{"formula": "SiO2", "sg": "Cc", "xc": "PBEsol", "volume per atom [Å³ per atom]": 16, "observed": "volume 14.65 Å³/atom (diffraction)"}
{"formula": "FeCoPd2", "sg": "Pmmm, no. 47", "xc": "PBEsol", "volume per atom [Å³ per atom]": 13}